Simulation summary

TaC in P6_3mc / DFT-PBEsol / average volume per atom: 13.7 A^3/atom [lab value: TaC (Fm-3m): volume 11.04 Å³/atom (diffraction)]
TiZrSi2 in Pmn2_1, (010) surface, 13.4 Å thin film / SevenNet-l3i5 (machine-learned potential) / E_surf: 2.22 J/m2
SnTiS4 in Imma, (110) surface, 5.1 Å thin film / PBE+rVV10L / ionization potential: 6.07 eV
PbBr2 in Cmce, sheet, 3L / rev-vdW-DF2 / CBM depth below vacuum: 4.50 eV
LiOH in P4/nmm, sheet, 3L / PBEsol+D3(BJ) / cleavage energy Ecl: 0.57 J/m2
Al2BaTe4 in I422, (100) surface, 16.9 Å thin film / DFT-HSE06 / calculated lowest direct band-gap energy E_dir: 2.412 eV
GeSi2 in P-3m1, (11-20) surface, 7.8 Å slab, dangling bonds saturated with H / HSE06@PBE / ionization potential: 5.03 eV
WK2Br2Cl4 in I4/mmm / DFT-PBE (remark: doubtful) / electronic density of states near the Fermi level (within about 0.4 eV): 0.773 states/eV per atom
NbTaAsP in Pc, (010) surface, 14.5 Å thin film / optB88-vdW / workfunction: 4.42 eV
Li2PNO6 in R32 / RPBE / calculated largest energy gap near the Fermi level: 2.797 eV / calculated HOMO-LUMO gap: 2.797 eV
Ti2AlN in P63/mmc, (11-20) surface, 7.4 Å film / DFT-PBEsol / E_surf: 2.50 J/m2
SbVSe4 in P-6m2, Mo substituting for V, 1 in 4 / PBE+D3(BJ) / a-axis lattice constant: 3.458 Å / unit-cell edge length c: 12.81 Å / average bond length at the dopant site (6 nearest neighbors): 2.554 Å / per-atom volume change ΔV/V0: -0.533 %